Calculated properties

ordered W0.5Mo0.5 in Cmme, orthorhombic, (110) facet, 6.4 Å slab by PBE+rVV10L (remark: doubtful: it includes the strain energy of another functional's geometry) -> γ_surf 3.71 J/m2
ordered GaAs0.8Sb0.2 in R3m, rhombohedral, (11-20) facet, 4.1 Å slab by SevenNet-0 (machine-learned potential) -> γ_surf 0.37 J/m2
ZnSiS3 in R3m, rhombohedral, two-dimensional (2D) nanosheet, 2-layer slab by PBE+D3(BJ) -> cleaving energy 0.45 J/m2
ordered InAs0.25Sb0.75 in Amm2, orthorhombic by PBEsol -> maximum phonon frequency at Γ (simulation cell) 193.7 cm⁻¹
SrCu4As2 in R-3m, rhombohedral by PBE -> density of states N(E) averaged over approximately E_F ± 0.4 eV 0.224 states/eV per atom
rock-salt rubidium fluoride, neutral vacancy on the F sublattice (VF), Rb-rich environment, 32 atoms per supercell by r²SCAN+rVV10 (remark: doubtful: it includes the strain energy of another functional's geometry) -> E_form 0.48 eV
Hf2Sn2Se3S5 in Cm by MACE-MPA-0+D3(BJ) (machine-learned potential) -> V/N 23.1 Å3/atom
arsenic(III) sulfide (As2S3), two-dimensional (2D) nanosheet by r²SCAN (remark: doubtful: it includes the strain energy of another functional's geometry) -> heat of formation -0.15 eV per atom
GeSi2N4 in Cc, monoclinic, neutral vacancy on the Si sublattice (VSi) (site 1 of 2), simulation box of 28 atoms by PBE+D3 -> total spin moment per cell 4 μB, maximum site-projected spin moment 0.770 μB
ScInAl2N4 in P2/m by PBEsol -> lattice parameter a 5.247 Å, length of lattice vector b 3.058 Å, unit-cell parameter c 5.324 Å, ρ_calc 5.553 g/cm^3, mean nearest-neighbor separation 2.108 Å, conventional-cell β 109.2 deg
Ga5PAs2Sb2 in Cm, monoclinic, neutral antisite As on the Sb sublattice (AsSb) (site 1 of 2), 30-atom host supercell, chemical potentials taken from the elemental phases by MACE-MPA-0+D3(BJ) (machine-learned potential) -> E_form -0.58 eV
B20 RuGe by PBEsol -> lattice parameter a 4.829 Å, ρ_calc 10.24 g/cm^3, mean nearest-neighbor separation 2.450 Å, minimum nearest-neighbour distance 2.450 Å; vs experiment: a = 4.85 Å (cubic)
PbCdS2 in R-3m, rhombohedral, (11-20) facet, 8.0 Å slab by HSE06@PBE -> computed energy band gap 2.02 eV
Cd2Sn3O8 in C2/m, monoclinic, neutral vacancy on the Cd sublattice (VCd), simulation box of 26 atoms by PBE -> total spin moment per cell 1.999 μB, maximum site-projected spin moment 0.358 μB
ordered Si0.25Ge0.75 in Imm2, orthorhombic, (010) facet, H-terminated 19.6 Å slab by HSE06 -> computed lowest direct band-gap energy E_dir 0.902 eV
Y3ScSi6N8O6 in Cm, monoclinic by PBEsol -> ρ_calc 4.147 g/cm^3, mean nearest-neighbor separation 1.783 Å, lattice parameter a 10.63 Å, length of lattice vector b 10.71 Å, unit-cell parameter c 4.843 Å, conventional-cell β 90.57 deg
Sc2AlGaO6 in Cm, monoclinic by PBE -> electron effective mass 0.52 m_e
Sn3PbO4, neutral vacancy on the Sn sublattice (VSn) (site 1 of 2) in a sheet, simulation box of 32 atoms by PBE+D3(BJ) (remark: doubtful) -> ionisation energy 5.23 eV
ScBiAl2O6 in R3, neutral Sc vacancy, 40-atom cell by r²SCAN (remark: doubtful: two programs disagree under PBEsol) -> total spin moment per cell 3.001 μB
In3PAsSb in Imm2, orthorhombic, (010) facet, 8.7 Å slab by r²SCAN (remark: doubtful: it includes the strain energy of another functional's geometry) -> γ_surf 0.52 J/m2
Au3Cu in P4/mmm, Fe substituting for Cu, 1 in 8 by LDA (remark: doubtful: it includes the strain energy of another functional's geometry) -> substitution energy E_sub 0.78 eV
low quartz (silica), (0001) facet, 5.5 Å slab by PBE -> computed lowest direct band-gap energy E_dir 3.642 eV; vs experiment: bulk SiO2 (P42/mnm): optical gap 8.75 eV (single crystal, 290 K, optical absorption threshold)
3R-WS2 in R3m by rev-vdW-DF2 -> directionally averaged hole effective mass (harmonic mean) 0.682 m_e; vs experiment: WS2 (single layer, P63/mmc): hole mass 0.4 m_e (monolayer, film, 110 K, ARPES)
PbZrSe2S in Cm, monoclinic by LDA (remark: doubtful: it includes the strain energy of another functional's geometry) -> alloy formation enthalpy from the R3m parent compounds PbZrS3 and PbZrSe3 -12.06 meV/atom